Relaxed structures from a DFT study of P on Y's site in YOF (R-3m)

They can include metastable forms and reference structures, such as a clean host or a free molecule. Learned potentials proposed many of the starting structures, and made any amorphous part.

A periodic cell (F22O22PY21, charge -2), relaxed in r2SCAN with forces of up to 0.20 eV/Å left:
66
Lattice="7.5924 -6.5752 0 -7.5924 -2.1917 6.2998 -1.8981 -7.6711 -6.2998" pbc="T T T"
F -0.116 -8.728 -5.553
Y 3.765 -13.14 -4.637
Y 1.922 -9.861 -4.579
Y -1.897 -9.935 -4.483
O 0.09 -10.963 -4.015
O 3.781 -10.988 -4.047
O -1.947 -7.688 -3.863
O -1.891 -10.195 -2.352
O 0.348 -6.494 -2.386
O 0.013 -13.171 -2.274
O 1.985 -9.884 -2.318
O 5.673 -9.788 -2.341
P -2.091 -6.891 -2.318
O -3.838 -6.686 -2.321
Y 3.882 -10.988 -1.771
Y 5.705 -7.666 -1.756
Y -0.089 -4.457 -1.766
Y -3.791 -10.949 -1.724
Y 0.031 -10.939 -1.724
Y -5.712 -7.745 -1.715
Y 1.942 -7.716 -1.735
F 1.952 -12.103 -0.731
F -5.783 -12.048 -0.657
F -7.582 -8.794 -0.691
F 3.86 -8.774 -0.652
F -0.028 -2.22 -0.699
F -1.884 -12.179 -0.618
F -4.011 -8.89 -0.603
F 0.204 -8.873 -0.621
F 1.949 -5.446 -0.617
F -1.915 -5.061 -0.426
F -1.884 -14.364 0.691
F -3.752 -11.045 0.659
F -0.002 -11.014 0.666
F -5.754 -7.636 0.717
F 1.939 -7.637 0.705
F 5.76 -7.644 0.714
F -3.937 -4.359 0.73
F 3.836 -4.399 0.67
F 0.088 -4.362 0.782
F -1.909 -7.626 0.86
Y -1.901 -12.088 1.725
Y -3.761 -8.757 1.681
Y 3.764 -8.787 1.734
Y -0.044 -8.735 1.666
Y -5.727 -5.462 1.736
Y -7.547 -8.747 1.781
Y -1.921 -5.503 1.767
Y 1.912 -5.474 1.754
O -5.625 -9.906 2.209
O -1.891 -9.879 2.259
O 1.829 -9.845 2.302
O -3.846 -6.564 2.307
O 0.019 -6.556 2.317
O 3.809 -6.583 2.293
O -7.607 -6.543 2.26
O -1.964 -3.3 2.268
O -3.772 -8.768 3.999
O -0.026 -8.75 4.011
O -5.738 -5.484 4.001
O -1.93 -5.493 4.049
O -3.853 -2.235 3.976
Y -3.855 -6.584 4.552
Y 0.002 -6.565 4.562
Y -5.753 -3.306 4.561
F -1.915 -7.673 5.616

A periodic cell (F22O22PY21, charge -1, atomic moments summing to 0.6 μB), relaxed in r2SCAN with forces of up to 0.20 eV/Å left:
66
Lattice="7.5924 -6.5752 0 -7.5924 -2.1917 6.2998 -1.8981 -7.6711 -6.2998" pbc="T T T"
F -0.137 -8.708 -5.534
Y 3.725 -13.139 -4.69
Y 1.932 -9.865 -4.568
Y -1.898 -9.95 -4.499
O 0.086 -10.959 -4.017
O 3.804 -11.034 -3.995
O -1.954 -7.643 -3.809
O -1.9 -10.162 -2.36
O 0.302 -6.469 -2.39
O 0.011 -13.169 -2.277
O 1.975 -9.863 -2.309
O 5.674 -9.835 -2.335
O -3.75 -6.685 -2.305
P -2.148 -7.149 -2.23
Y 5.707 -7.676 -1.766
Y -3.798 -10.955 -1.73
Y 0.016 -10.933 -1.725
Y 3.836 -10.928 -1.715
Y -5.723 -7.741 -1.709
Y 1.923 -7.683 -1.733
Y -0.029 -4.418 -1.737
F 1.969 -12.111 -0.762
F -5.787 -12.033 -0.652
F -7.569 -8.786 -0.698
F 3.864 -8.763 -0.657
F -0.021 -2.212 -0.701
F -1.886 -12.174 -0.622
F -4.012 -8.889 -0.603
F 0.187 -8.853 -0.63
F 1.944 -5.435 -0.626
F -1.912 -5.129 -0.486
F -1.887 -14.392 0.707
F -3.76 -11.064 0.673
F 0.009 -11.017 0.658
F -5.753 -7.627 0.715
F 1.952 -7.626 0.706
F 5.78 -7.632 0.72
F -3.934 -4.354 0.706
F 3.836 -4.384 0.663
F -1.911 -7.638 0.844
F 0.077 -4.355 0.767
Y -1.9 -12.077 1.717
Y -3.755 -8.755 1.686
Y 3.764 -8.783 1.737
Y -0.038 -8.733 1.665
Y -5.732 -5.459 1.735
Y -1.921 -5.503 1.745
Y -7.506 -8.746 1.764
Y 1.906 -5.472 1.758
O -5.628 -9.902 2.217
O -1.886 -9.89 2.263
O 1.838 -9.843 2.297
O -7.628 -6.553 2.277
O -3.846 -6.558 2.295
O 0.017 -6.553 2.308
O 3.824 -6.56 2.31
O -1.965 -3.303 2.256
O -3.771 -8.765 3.994
O -0.027 -8.749 4.006
O -5.73 -5.473 3.995
O -1.929 -5.492 4.036
O -3.848 -2.221 3.971
Y -3.844 -6.575 4.539
Y 0 -6.563 4.557
Y -5.745 -3.293 4.559
F -1.921 -7.674 5.607

A periodic cell (F44O44PY43, charge -2), relaxed in r2SCAN:
132
Lattice="-1.8981 -1.0959 12.5995 -11.3886 2.1917 -6.2998 3.7962 -10.9587 -6.2998" pbc="T T T"
O -7.657 -8.766 -10.183
O -5.327 -7.562 -8.705
P -7.8 -7.98 -8.641
O -7.609 -4.298 -8.635
Y -5.772 -5.549 -8.07
Y -3.777 -8.809 -8.019
F -1.867 -9.892 -6.967
F -9.469 -3.3 -6.96
F -3.727 -6.551 -6.904
F -7.605 -6.163 -6.733
F -0.015 -8.767 -5.62
F -3.74 -8.735 -5.573
F -9.608 -5.452 -5.551
F -1.861 -5.462 -5.573
F -7.557 -2.212 -5.623
F -9.58 1.142 -5.556
F -5.593 -5.467 -5.541
F -7.589 -8.749 -5.402
Y -5.721 -9.846 -4.609
Y 1.848 -9.821 -4.633
Y -5.679 -3.317 -4.563
Y -7.566 -0.025 -4.573
Y -1.912 -9.87 -4.547
Y -7.58 -6.603 -4.543
Y -3.772 -6.569 -4.545
Y -0.004 -6.563 -4.535
Y -9.488 -3.301 -4.542
O -5.651 -7.656 -3.97
O -1.87 -7.681 -3.971
O 1.853 -7.672 -4.027
O -7.589 -4.387 -3.995
O -3.76 -4.374 -3.968
O -9.435 -1.115 -4.044
O -5.662 -1.121 -4.011
O -11.393 -0.293 -2.362
O 1.85 -9.973 -2.323
O -5.694 -9.865 -2.287
O -1.906 -9.887 -2.273
O -7.588 -6.579 -2.264
O -3.759 -6.578 -2.253
O 0.028 -6.58 -2.257
O -9.49 -3.297 -2.275
O -5.68 -3.301 -2.277
O -1.88 -3.288 -2.265
O -7.544 -0.033 -2.326
O -3.78 -0.009 -2.286
Y 1.987 -7.689 -1.752
Y -9.49 -7.665 -1.732
Y -5.677 -7.676 -1.726
Y -1.857 -7.688 -1.713
Y -7.594 -4.379 -1.727
Y -3.778 -4.39 -1.716
Y 0.022 -4.393 -1.698
Y -9.5 -1.061 -1.723
Y -5.686 -1.108 -1.741
Y -1.874 -1.102 -1.732
F -7.571 -8.763 -0.688
F -3.794 -8.773 -0.672
F 0.042 -8.812 -0.72
F -9.502 -5.497 -0.676
F -5.692 -5.489 -0.685
F -1.877 -5.479 -0.654
F -7.575 -2.188 -0.683
F -3.773 -2.188 -0.672
F 0.004 -2.206 -0.683
F -9.294 0.999 -0.61
F -0.044 -10.921 0.728
F -9.5 -7.724 0.677
F -5.69 -7.672 0.699
F -1.874 -7.687 0.684
F -7.605 -4.362 0.658
F -3.82 -4.396 0.676
F 0.009 -4.391 0.723
F -9.507 -1.133 0.711
F -5.7 -1.104 0.685
F -1.855 -1.061 0.7
Y -3.795 -8.784 1.741
Y -9.501 -5.499 1.74
Y -5.701 -5.477 1.738
Y -7.611 -2.191 1.729
Y -3.815 -2.196 1.731
Y -0.005 -8.756 1.754
Y -7.548 -8.731 1.769
Y -1.914 -5.477 1.765
Y -11.382 -2.201 1.755
Y 0 -2.244 1.813
O -5.63 -9.925 2.214
O -7.59 -6.517 2.225
O -1.911 -9.868 2.309
O 1.87 -9.845 2.323
O -3.797 -6.586 2.292
O -0.03 -6.559 2.333
O -9.486 -3.284 2.287
O -5.72 -3.295 2.282
O -1.958 -3.297 2.253
O -11.389 -0.028 2.321
O -7.599 -0.003 2.288
O -3.809 -0.002 2.281
O -3.784 -8.774 4.014
O -0.015 -8.761 4.026
O -5.713 -5.496 4.001
O -1.926 -5.479 4.034
O -11.377 -2.195 4.042
O -7.595 -2.186 4.019
O -3.838 -2.224 3.972
Y -1.907 -9.86 4.562
Y -3.83 -6.585 4.575
Y -0.017 -6.556 4.585
Y -9.484 -3.284 4.574
Y -5.71 -3.324 4.563
Y -1.888 -3.267 4.586
Y -3.808 -0.077 4.594
Y -11.391 0.006 4.583
Y -7.601 -0.001 4.561
F -0.017 -10.951 5.609
F -1.91 -7.675 5.632
F -7.593 -4.403 5.616
F -3.826 -4.393 5.635
F -9.512 -1.07 5.641
F -5.672 -1.136 5.619
F -0.002 -4.456 5.688
F -2.103 -1.217 5.712
F -0.011 -6.604 7.016
F -1.883 -3.35 7.022
F -5.688 -3.307 6.997
F -7.533 -0.033 6.954
Y -5.676 -1.107 8.043
Y -1.862 -1.078 8.003
Y -3.773 -4.38 8.053
O -1.888 -5.487 8.643
O -3.778 -2.193 8.599
O -1.891 -1.088 10.326

A periodic cell (F44O44PY43, charge -1, atomic moments summing to 0.6 μB), relaxed in r2SCAN:
132
Lattice="-1.8981 -1.0959 12.5995 -11.3886 2.1917 -6.2998 3.7962 -10.9587 -6.2998" pbc="T T T"
O -7.668 -8.731 -10.132
O -5.382 -7.556 -8.707
P -7.859 -8.257 -8.553
O -7.61 -4.353 -8.63
Y -3.791 -8.801 -8.025
Y -5.712 -5.524 -8.038
F -1.873 -9.887 -6.972
F -9.47 -3.303 -6.967
F -3.736 -6.547 -6.92
F -7.606 -6.244 -6.798
F -0.016 -8.764 -5.625
F -3.743 -8.736 -5.583
F -9.598 -5.458 -5.572
F -5.607 -5.469 -5.562
F -1.858 -5.474 -5.579
F -7.558 -2.217 -5.628
F -9.61 1.151 -5.541
F -7.595 -8.755 -5.432
Y 1.8 -9.835 -4.689
Y -1.927 -9.871 -4.551
Y -5.725 -9.85 -4.615
Y -7.579 -6.607 -4.562
Y -5.679 -3.315 -4.562
Y -7.564 -0.032 -4.573
Y -3.771 -6.572 -4.55
Y 0.001 -6.57 -4.536
Y -9.484 -3.305 -4.536
O -5.654 -7.659 -3.984
O -1.865 -7.684 -3.974
O 1.875 -7.73 -3.983
O -7.588 -4.394 -4.003
O -3.766 -4.38 -3.979
O -9.438 -1.121 -4.044
O -5.667 -1.122 -4.012
O -11.396 -0.275 -2.372
O 1.932 -9.976 -2.319
O -5.699 -9.867 -2.294
O -1.911 -9.892 -2.275
O -7.589 -6.583 -2.277
O -3.761 -6.581 -2.263
O 0.028 -6.578 -2.256
O -9.487 -3.304 -2.272
O -5.68 -3.301 -2.28
O -1.885 -3.291 -2.277
O -7.552 -0.028 -2.325
O -3.784 -0.01 -2.292
Y -9.484 -7.669 -1.741
Y -5.682 -7.678 -1.74
Y -1.873 -7.691 -1.718
Y 1.943 -7.642 -1.7
Y -7.59 -4.387 -1.732
Y -3.782 -4.392 -1.723
Y 0.011 -4.384 -1.709
Y -9.499 -1.068 -1.722
Y -5.69 -1.106 -1.74
Y -1.88 -1.107 -1.748
F 0.062 -8.827 -0.755
F -7.57 -8.766 -0.692
F -3.798 -8.772 -0.677
F -9.501 -5.517 -0.668
F -5.695 -5.494 -0.69
F -1.88 -5.481 -0.66
F -7.572 -2.19 -0.68
F -3.767 -2.183 -0.67
F 0 -2.212 -0.688
F -9.317 1.007 -0.626
F -0.045 -10.922 0.717
F -9.504 -7.766 0.7
F -5.694 -7.671 0.698
F -1.861 -7.698 0.671
F -7.608 -4.376 0.663
F -3.826 -4.396 0.673
F 0.012 -4.393 0.718
F -9.508 -1.139 0.707
F -5.69 -1.098 0.693
F -1.834 -1.054 0.709
Y -3.788 -8.786 1.733
Y -9.499 -5.49 1.732
Y -5.705 -5.48 1.73
Y -7.612 -2.193 1.726
Y -3.818 -2.206 1.726
Y -0.004 -8.764 1.758
Y -7.504 -8.741 1.751
Y -1.913 -5.487 1.755
Y 0.002 -2.277 1.793
Y -11.386 -2.203 1.751
O -5.634 -9.922 2.216
O -7.612 -6.538 2.243
O -1.958 -3.305 2.247
O -1.911 -9.871 2.302
O 1.873 -9.849 2.314
O -3.797 -6.589 2.283
O -0.024 -6.567 2.326
O -9.488 -3.3 2.291
O -5.72 -3.298 2.279
O -11.392 -0.031 2.316
O -7.603 -0.005 2.283
O -3.797 0.013 2.296
O -3.792 -8.774 4.006
O -0.014 -8.769 4.021
O -5.705 -5.495 3.994
O -1.92 -5.486 4.024
O -11.378 -2.203 4.035
O -7.601 -2.189 4.016
O -3.836 -2.221 3.966
Y -1.917 -9.861 4.548
Y -3.815 -6.588 4.569
Y -0.014 -6.565 4.581
Y -9.484 -3.294 4.569
Y -5.708 -3.319 4.56
Y -1.89 -3.28 4.581
Y -3.828 -0.085 4.599
Y -11.393 0.002 4.574
Y -7.612 -0.004 4.559
F -0.026 -10.955 5.602
F -1.907 -7.681 5.629
F -7.59 -4.403 5.605
F -3.823 -4.396 5.625
F -9.526 -1.075 5.643
F -5.67 -1.135 5.61
F -0.004 -4.463 5.682
F -2.103 -1.211 5.696
F -0.01 -6.631 7.026
F -1.884 -3.351 7.014
F -5.69 -3.307 6.988
F -7.539 -0.037 6.952
Y -3.778 -4.387 8.042
Y -5.681 -1.112 8.039
Y -1.866 -1.084 8.002
O -1.89 -5.495 8.633
O -3.781 -2.197 8.59
O -1.895 -1.092 10.321

A periodic cell (F22O22PY21, charge -1, net moment 1 μB), relaxed in HSE06 with forces of up to 0.34 eV/Å left:
66
Lattice="7.5924 -6.5752 0 -7.5924 -2.1917 6.2998 -1.8981 -7.6711 -6.2998" pbc="T T T"
F -0.144 -8.702 -5.522
Y 3.716 -13.13 -4.691
Y 1.934 -9.865 -4.556
Y -1.898 -9.966 -4.492
O 0.089 -10.96 -4.01
O 3.803 -11.036 -3.99
O -1.964 -7.641 -3.801
O -1.901 -10.177 -2.367
O 0.311 -6.463 -2.395
O 0.011 -13.17 -2.283
O 1.979 -9.864 -2.309
O 5.674 -9.825 -2.339
O -3.749 -6.685 -2.32
P -2.153 -7.151 -2.235
Y 5.707 -7.671 -1.779
Y -0.035 -4.419 -1.752
Y -3.8 -10.958 -1.738
Y 0.016 -10.934 -1.733
Y 3.849 -10.921 -1.723
Y -5.725 -7.747 -1.716
Y 1.922 -7.681 -1.746
F 1.976 -12.112 -0.773
F -5.792 -12.032 -0.654
F -7.57 -8.786 -0.702
F 3.865 -8.758 -0.659
F -0.021 -2.21 -0.707
F -1.884 -12.181 -0.623
F -4.014 -8.894 -0.605
F 0.191 -8.855 -0.63
F 1.945 -5.433 -0.629
F -1.912 -5.128 -0.488
F -1.889 -14.397 0.714
F -3.759 -11.07 0.678
F 0.011 -11.019 0.66
F -5.751 -7.622 0.717
F 1.953 -7.624 0.711
F 5.78 -7.628 0.729
F -3.938 -4.353 0.71
F 3.834 -4.381 0.668
F 0.08 -4.358 0.769
F -1.911 -7.641 0.863
Y -1.898 -12.077 1.73
Y -3.759 -8.758 1.697
Y 3.76 -8.788 1.747
Y -0.034 -8.735 1.677
Y -5.731 -5.459 1.746
Y -1.92 -5.502 1.747
Y -7.495 -8.733 1.776
Y 1.904 -5.47 1.765
O -5.628 -9.906 2.22
O -1.886 -9.888 2.263
O 1.838 -9.845 2.3
O -3.843 -6.557 2.299
O 0.017 -6.553 2.311
O 3.825 -6.56 2.313
O -7.627 -6.546 2.277
O -1.968 -3.304 2.263
O -3.772 -8.764 3.989
O -0.027 -8.748 4.002
O -5.729 -5.473 3.993
O -1.93 -5.491 4.026
O -3.848 -2.221 3.968
Y -3.843 -6.578 4.53
Y -0.003 -6.566 4.546
Y -5.747 -3.292 4.545
F -1.921 -7.674 5.603

A periodic cell (F22O22PY21, charge -2), relaxed in HSE06 with forces of up to 0.24 eV/Å left:
66
Lattice="7.5924 -6.5752 0 -7.5924 -2.1917 6.2998 -1.8981 -7.6711 -6.2998" pbc="T T T"
F -0.118 -8.724 -5.543
Y 3.764 -13.126 -4.632
Y 1.929 -9.866 -4.566
Y -1.898 -9.944 -4.473
O 0.092 -10.961 -4.009
O 3.782 -10.985 -4.042
O -1.953 -7.686 -3.855
O -1.89 -10.211 -2.359
O 0.361 -6.487 -2.391
O 0.014 -13.174 -2.282
O 1.986 -9.884 -2.318
O 5.672 -9.781 -2.348
P -2.097 -6.889 -2.325
O -3.839 -6.685 -2.333
Y 3.892 -10.987 -1.784
Y 5.701 -7.666 -1.765
Y -0.097 -4.459 -1.783
Y -3.79 -10.95 -1.732
Y 0.032 -10.941 -1.733
Y -5.708 -7.745 -1.722
Y 1.941 -7.714 -1.746
F 1.956 -12.104 -0.738
F -5.783 -12.047 -0.66
F -7.579 -8.795 -0.699
F 3.859 -8.771 -0.655
F -0.028 -2.216 -0.704
F -1.882 -12.185 -0.621
F -4.012 -8.895 -0.605
F 0.208 -8.876 -0.623
F 1.949 -5.443 -0.618
F -1.915 -5.059 -0.428
F -1.885 -14.37 0.693
F -3.751 -11.05 0.662
F -0.002 -11.014 0.669
F -5.752 -7.634 0.721
F 1.939 -7.635 0.712
F 5.758 -7.638 0.721
F -3.944 -4.359 0.734
F 3.836 -4.397 0.674
F 0.091 -4.363 0.787
F -1.91 -7.631 0.884
Y -1.902 -12.095 1.734
Y -3.769 -8.761 1.69
Y 3.76 -8.793 1.742
Y -0.042 -8.739 1.675
Y -5.729 -5.463 1.746
Y -7.544 -8.731 1.793
Y -1.92 -5.498 1.765
Y 1.914 -5.469 1.762
O -5.628 -9.913 2.212
O -1.891 -9.879 2.26
O 1.828 -9.846 2.306
O -3.843 -6.563 2.314
O 0.018 -6.557 2.322
O 3.81 -6.586 2.296
O -7.606 -6.533 2.261
O -1.969 -3.301 2.274
O -3.772 -8.766 3.991
O -0.028 -8.75 4.004
O -5.737 -5.482 3.999
O -1.931 -5.495 4.035
O -3.853 -2.234 3.972
Y -3.857 -6.586 4.548
Y -5.753 -3.307 4.55
Y 0.003 -6.565 4.557
F -1.914 -7.673 5.61

A periodic cell (F22O22PY21, charge -1, net moment 1 μB), relaxed in DD-RSH-CAM with forces of up to 0.14 eV/Å left:
66
Lattice="7.5924 -6.5752 0 -7.5924 -2.1917 6.2998 -1.8981 -7.6711 -6.2998" pbc="T T T"
F -0.155 -8.695 -5.507
Y 3.707 -13.128 -4.708
Y 1.938 -9.865 -4.558
Y -1.897 -9.973 -4.498
O 0.097 -10.964 -4.012
O 3.805 -11.037 -3.989
O -1.979 -7.628 -3.794
O -1.899 -10.238 -2.385
O 0.356 -6.434 -2.418
O 0.01 -13.175 -2.286
O 1.982 -9.856 -2.316
O 5.671 -9.827 -2.344
P -2.189 -7.144 -2.261
O -3.751 -6.678 -2.338
Y 5.709 -7.672 -1.779
Y -0.03 -4.414 -1.751
Y -3.805 -10.967 -1.739
Y 0.027 -10.946 -1.732
Y 3.841 -10.907 -1.718
Y -5.732 -7.747 -1.721
Y 1.927 -7.678 -1.742
F 1.985 -12.12 -0.783
F -5.796 -12.032 -0.652
F -7.565 -8.785 -0.714
F 3.87 -8.755 -0.663
F -0.02 -2.209 -0.718
F -1.884 -12.198 -0.615
F -4.053 -8.914 -0.592
F 0.229 -8.879 -0.615
F 1.958 -5.425 -0.619
F -1.919 -5.094 -0.473
F -1.894 -14.407 0.716
F -3.757 -11.08 0.679
F 0.015 -11.025 0.661
F -5.759 -7.619 0.723
F 1.957 -7.623 0.719
F 5.785 -7.62 0.731
F 3.845 -4.379 0.669
F -3.952 -4.343 0.715
F 0.084 -4.354 0.783
F -1.912 -7.641 0.924
Y -1.899 -12.077 1.722
Y -3.754 -8.758 1.698
Y 3.759 -8.784 1.742
Y -0.035 -8.733 1.678
Y -5.733 -5.452 1.744
Y -7.489 -8.728 1.766
Y -1.926 -5.505 1.751
Y 1.908 -5.474 1.765
O -5.62 -9.905 2.217
O -1.883 -9.895 2.267
O 1.836 -9.841 2.306
O -3.855 -6.555 2.301
O 3.825 -6.557 2.309
O -7.629 -6.541 2.276
O 0.02 -6.548 2.314
O -1.974 -3.306 2.26
O -3.769 -8.763 3.985
O -0.027 -8.747 4
O -5.73 -5.469 3.988
O -1.934 -5.494 4.026
O -3.854 -2.219 3.961
Y -3.847 -6.576 4.529
Y -0.002 -6.562 4.546
Y -5.748 -3.293 4.55
F -1.923 -7.674 5.601

A periodic cell (F22O22PY21, charge -2), relaxed in DD-RSH-CAM with forces of up to 0.21 eV/Å left:
66
Lattice="7.5924 -6.5752 0 -7.5924 -2.1917 6.2998 -1.8981 -7.6711 -6.2998" pbc="T T T"
F -0.127 -8.718 -5.535
Y 3.75 -13.126 -4.658
Y 1.93 -9.862 -4.568
Y -1.896 -9.949 -4.476
O 0.101 -10.964 -4.009
O 3.783 -10.989 -4.043
O -1.969 -7.667 -3.854
O -1.889 -10.27 -2.374
O 5.668 -9.786 -2.352
O -3.838 -6.669 -2.36
O 0.398 -6.457 -2.413
O 0.017 -13.175 -2.283
O 1.991 -9.881 -2.325
P -2.127 -6.891 -2.346
Y 3.889 -10.974 -1.781
Y 5.703 -7.666 -1.768
Y -0.096 -4.455 -1.783
Y -3.798 -10.96 -1.732
Y 0.044 -10.951 -1.731
Y -5.711 -7.747 -1.729
Y 1.943 -7.713 -1.744
F 1.964 -12.113 -0.743
F -5.79 -12.049 -0.658
F -7.577 -8.791 -0.71
F 3.861 -8.763 -0.657
F -0.028 -2.211 -0.713
F -1.88 -12.203 -0.612
F -4.05 -8.916 -0.591
F 0.247 -8.901 -0.604
F 1.963 -5.436 -0.607
F -1.919 -5.035 -0.415
F -1.89 -14.377 0.692
F -3.75 -11.06 0.661
F 0.003 -11.02 0.671
F -5.758 -7.632 0.726
F 1.943 -7.633 0.719
F 5.761 -7.633 0.719
F -3.953 -4.35 0.743
F 3.842 -4.392 0.673
F 0.093 -4.357 0.803
F -1.91 -7.633 0.949
Y -1.902 -12.089 1.727
Y -3.764 -8.761 1.697
Y 3.757 -8.788 1.739
Y -0.041 -8.738 1.684
Y -5.729 -5.457 1.746
Y -7.536 -8.729 1.784
Y -1.924 -5.5 1.773
Y 1.914 -5.473 1.762
O -5.62 -9.914 2.211
O -1.89 -9.887 2.262
O 1.827 -9.845 2.311
O -3.854 -6.56 2.313
O 0.023 -6.552 2.323
O 3.81 -6.581 2.292
O -7.611 -6.532 2.259
O -1.973 -3.298 2.273
O -3.772 -8.767 3.991
O -0.028 -8.752 4.006
O -5.737 -5.478 3.995
O -1.933 -5.494 4.037
O -3.856 -2.231 3.967
Y -3.858 -6.584 4.542
Y 0.003 -6.566 4.55
Y -5.753 -3.305 4.553
F -1.915 -7.673 5.604
